DFT results

| formula | symmetry | system | experiment | functional | remark | cell volume per atom [Å³/atom] |
|---|---|---|---|---|---|---|
| silver lithium nitride AgLi2N | P4/mmm, tetragonal | - | - | PBE+D3(BJ) | - | 15.3 |
| Zr-Ga compound ZrGa3 | I4/mmm, tetragonal | - | volume 17.21 Å³/atom (diffraction) | SevenNet-l3i5 (machine-learned potential) | - | 17.7 |
| Mn-Pd compound MnPd | P-6m2, hexagonal | - | MnPd (P4/mmm): volume 14.84 Å³/atom (diffraction) | DFT-PBEsol | not the ground state | 14.5 |
| tin cobalt germanide SnCoGe | Pbca, orthorhombic | - | - | DFT-PBE | - | 18.9 |
| Zr-Ti-Cu compound ZrTiCu2 | P4mm, tetragonal | - | - | DFT-PBEsol | - | 15.4 |
| wurtzite magnesium sulfide | P6_3mc, hexagonal | under biaxial strain of +1.6% in the (0001) plane | unstrained MgS (Fm-3m): volume 17.61 Å³/atom (diffraction) | DFT-PBE | - | 23.4 |
| half-Heusler MgAuSn | F-43m | - | volume 21.95 Å³/atom (diffraction) | PET-OMAD-S (machine-learned potential) | - | 22.0 |
| Mn4CP2 | P-62m | - | - | DFT-PBE | - | 10.9 |